{"formula": "magnesium tin nitride (MgSnN2)", "sg": "No. 33", "case": "vanadium-for-tin substitution, 1 in every 8 substituted", "measured": "undoped MgSnN2 (alloy, Fm-3m): band gap 2.3 eV", "xc": "HSE06", "calculated largest energy gap near the Fermi level [eV]": 1.381, "calculated energy of the lowest unoccupied state relative to the highest occupied state [eV]": 1.215, "net spin magnetic moment per cell [Bohr magnetons]": 1, "largest local magnetic moment (spin contribution) [Bohr magnetons]": 0.828}
{"formula": "Bi2S2Se", "sg": "No. 71", "xc": "EV93", "remark": "doubtful", "electron effective mass m* [m_0]": 0.21}
{"formula": "Pd3AgO6", "sg": "Cmmm", "xc": "PBEsol", "volume per atom [A^3/atom]": 11.3}
{"formula": "NbRh", "sg": "No. 11", "case": "(010) slab, thickness t = 9.1 Å", "xc": "r2SCAN", "avg. NN distance r_NN [Å]": 2.610, "geometric slab thickness excluding atomic radii [Å]": 6.816, "smallest interatomic separation [Å]": 2.606}
{"formula": "Ge11Si", "sg": "No. 6", "case": "Al_Si, 1 in every 4 substituted", "xc": "r2SCAN", "cell parameter a [Å]": 6.929, "b-axis lattice constant [Å]": 4.002, "lattice parameter c [Å]": 9.800, "⟨d⟩ from the doped site to its 4 NNs [Å]": 2.460, "relative change in mean atomic volume [%]": 0.462}
{"formula": "V9Ir", "sg": "No. 12", "case": "(110) slab, thickness t = 7.9 Å", "xc": "HSEsol+SOC", "density of states within about 0.2 eV of the Fermi energy [states/eV per atom]": 0.732}
{"formula": "Sn4Ge2S3Te3", "sg": "No. 6", "case": "neutral S_i, 24 atoms/cell", "xc": "HISS", "calculated largest energy gap near the Fermi level [eV]": 0.805, "calculated energy of the lowest unoccupied state relative to the highest occupied state [eV]": 0.805}
{"formula": "AgCuAl", "sg": "No. 11", "xc": "r2SCAN", "cell parameter a [Å]": 4.689, "b-axis lattice constant [Å]": 4.401, "lattice parameter c [Å]": 4.812, "D_calc [g cm⁻³]": 7.588, "avg. NN distance r_NN [Å]": 2.633, "lattice parameter β (conventional cell) [°]": 119.0}
{"formula": "SbAsSe4", "sg": "No. 8", "xc": "r2SCAN", "remark": "doubtful: it includes the strain energy of another functional's geometry", "formation energy from the elements [eV atom⁻¹]": -0.14}
{"formula": "La3Co", "sg": "No. 62", "case": "(001) slab, thickness t = 13.0 Å", "xc": "r2SCAN+rVV10", "electron work function [eV]": 2.65}
{"formula": "Ag7In3", "sg": "No. 12", "xc": "r2SCAN", "volume per atom [A^3/atom]": 18.7}
{"formula": "Mg4GaHg11Te16", "sg": "No. 121", "xc": "LDA", "calculated energy of the lowest unoccupied state relative to the highest occupied state [eV]": 0.000}
{"formula": "VRu4Ge3", "sg": "No. 139", "case": "neutral Vac_Ru, 32 atoms/cell", "xc": "GAM", "density of states within about 0.4 eV of the Fermi energy [states/eV per atom]": 0.561, "spin polarisation near the Fermi level [%]": 22.68, "net spin magnetic moment per cell [Bohr magnetons]": 1.344, "largest local magnetic moment (spin contribution) [Bohr magnetons]": 0.777}
{"formula": "ErNiAl", "sg": "No. 189", "measured": "saturation moment per atom 2.47 μB (Fe2P type, extrapolated from fields up to 20 kOe)", "xc": "TASK", "magnetization M [μB/atom]": 0.98}
{"formula": "Sr2NH", "sg": "P-3m1", "xc": "PET-OMAD-S (machine-learned potential)", "bulk modulus K [GPa]": 38}
{"formula": "Ba2Au4Ga3Sb", "sg": "No. 115", "case": "As_Sb, 1 in every 4 substituted", "xc": "PBEsol", "density of states within about 0.4 eV of the Fermi energy [states/eV per atom]": 0.505}
{"formula": "MgAgSn", "sg": "No. 139", "case": "Pd_Ag, 1 in every 10 substituted", "xc": "r2SCAN+rVV10", "density of states within about 0.4 eV of the Fermi energy [states/eV per atom]": 0.324}
{"formula": "Co4NiAl3", "sg": "No. 160", "case": "(11-20) slab, thickness t = 5.2 Å", "xc": "EAM (force field)", "γ_surf [J m⁻²]": 2.66}
{"formula": "Ru3Ni", "sg": "P-6m2", "case": "(11-20) surface, 5.3 Å film", "xc": "PBEsol", "magnetization M [μB/atom]": 0.20}
{"formula": "rhombohedral bismuth selenide", "measured": "a = 4.14, c = 28.701 Å (rhombohedral, 300 K, hexagonal setting, powder XRD)", "xc": "r2SCAN+rVV10", "cell parameter a [Å]": 4.144, "lattice parameter c [Å]": 29.26}
{"formula": "Pd4Te", "sg": "Fdd2", "case": "(010) surface, 9.9 Å film", "xc": "TM", "density of states within about 0.2 eV of the Fermi energy [states/eV per atom]": 0.856}
{"formula": "Ti2TaNbC3", "sg": "No. 160", "case": "neutral Ti_Ta, pure-element reservoirs, 28-atom supercell", "xc": "PET-MAD-S 1.6 (machine-learned potential)", "formation energy [eV]": -0.52}
{"formula": "ZnGa4As4S", "sg": "No. 160", "case": "(11-20) slab, thickness t = 4.0 Å", "xc": "HISS+SOC", "ionization potential (IP) [eV]": 5.99}
{"formula": "Hf3TiO8", "sg": "Immm", "xc": "LDA", "volume per atom [A^3/atom]": 11.6}